First-principles data

FeN (F-43m, No. 216) by DFT-r2SCAN -> volume 10.9 Å³ per atom; vs observed: volume = 9.99 Å³/atom (diffraction)
W<sub>3</sub>SiN<sub>5</sub> (P-31m, No. 162) by DFT-r2SCAN -> density 11.41 g/cm³, energy above competing phases 15 meV/atom, cohesive energy 6.57 eV/atom, states at Fermi level 0.06 per eV per atom
Ba<sub>2</sub>SrCa<sub>2</sub>(BO<sub>3</sub>)<sub>3</sub>Cl (C2, No. 5), without spin polarization by DFT-r2SCAN -> calculated least direct gap 4.80 eV
CuIr<sub>2</sub>O<sub>5</sub> (C2/c, No. 15) by DFT-r2SCAN -> magnetic moment 0.00 μB per atom
Sc2WC2 (C2/c) by DFT-r2SCAN -> volume 14.0 Å³ per atom
Ti<sub>2</sub>TaN<sub>2</sub> (C2/m, No. 12), compare: mixture by BEEF-vdW -> formation energy in BEEF-vdW -1.320 eV per atom, spread of the formation energy over BEEF-vdW's ensemble 0.179 eV per atom, spread of the energy above the mixture of its competing phases 3 meV per atom, share of the ensemble in which it lies below the mixture of its competing phases 0.00 %
ZrSnGe (C2/m, No. 12) by DFT-r2SCAN -> magnetic moment 0.00 μB per atom
Ni<sub>2</sub>B (I4/mcm, No. 140) by DFT-r2SCAN -> density 8.32 g/cm³, energy above competing phases -20 meV/atom, cohesive energy 5.45 eV/atom, states at Fermi level 0.57 per eV per atom; vs observed: density = 7.9 g/cm³ (298 K)
Cu<sub>3</sub>NiO<sub>6</sub> (C2/m, No. 12) by r2SCAN+U -> density 5.68 g/cm³
CaZr5C3 (P21/m) by DFT-r2SCAN -> volume 18.9 Å³ per atom
CoC4 (P-3m1) by r2SCAN+rVV10 -> formation energy 0.04 eV per atom
Zr<sub>12</sub>Nb<sub>3</sub>Ni<sub>15</sub>In<sub>10</sub>Bi<sub>5</sub> (C2, No. 5) by revTPSS -> density 8.73 g/cm³, states at Fermi level 0.57 per eV per atom